DFT results

When Sc$_2$CoGaGe (scandium cobalt gallium germanide) in C2/m, no. 12 (uniaxial strain ε = -4.5% along [100]) is calculated with r2SCAN, the volume is 16.7 Å³ per atom. When Hg$_5$ZnSe$_5$Te in P3, no. 143 (+3% biaxial strain parallel to (0001)) is calculated with r2SCAN, the volume is 30.4 Å³ per atom. When Ba$_2$MnSe$_4$ (barium manganese selenide) in Fmmm, no. 69 (uniaxial strain ε = -3% along [100]) is calculated with PET-OMat-S (machine-learned potential) (remark: not the ground state), the volume is 28.6 Å³ per atom. When Ta5Cr4Ni in P4/mmm is calculated with r2SCAN, the volume is 14.6 Å³ per atom. When hexagonal lithium peroxide (-3% biaxial strain parallel to (10-10)) is calculated with PET-MAD-S 1.6 (machine-learned potential), the volume is 7.5 Å³ per atom. Experiment gives unstrained LiO (P63/mmc) a volume of 8.37 Å³/atom (diffraction). When Mg2Pb3SSe4 in R3m is calculated with r2SCAN, the volume is 32.4 Å³ per atom. We ran r2SCAN on intermetallic CrPt$_2$Cd in P4/mmm, no. 123 and found that its volume is 15.7 Å³ per atom. We ran WC on indium nitride (InN) and found that its volume is 15.4 Å³ per atom. As measured, it has a volume of 15.39 Å³/atom (diffraction). We ran SevenNet-l3i5 (machine-learned potential) on intermetallic Co$_4$Pd$_3$Ni$_3$ in P3m1, no. 156 (uniaxial strain ε = -1% along [11-20]) and found that its volume is 12.4 Å³ per atom. When intermetallic WCoCu$_4$ in F-43m, no. 216 is calculated with PBEsol, the volume is 11.8 Å³ per atom. We ran PBEsol on intermetallic HfTa$_3$Nb$_4$ in I4/mmm, no. 139 and found that its volume is 17.9 Å³ per atom. We ran SevenNet-0 (machine-learned potential) on Zr2Sc4FeAs2 in Amm2 (remark: doubtful: it relaxed to a cell whose proportions differ from the given one's by over 8%) and found that its volume is 19.4 Å³ per atom. When β-acetonitrile (MeCN) in Cmc2$_1$, no. 36 is calculated with rVV10, the volume is 9.3 Å³ per atom. Measurements on it find a volume of 10.74 Å³/atom (206 K, diffraction). We ran BEEF-vdW on intermetallic Au$_3$Cd in I4/mmm, no. 139 and found that its volume is 19.3 Å³ per atom. As measured, Au3Cd (P4/mmm) has a volume of 17.46 Å³/atom (diffraction). When Sr2NiH4 in I4/mmm is calculated with PBEsol, the volume is 13.7 Å³ per atom. When intermetallic MoNi$_2$Ga in P4/mmm, no. 123 is calculated with MACE-MPA-0 (machine-learned potential), the volume is 12.7 Å³ per atom.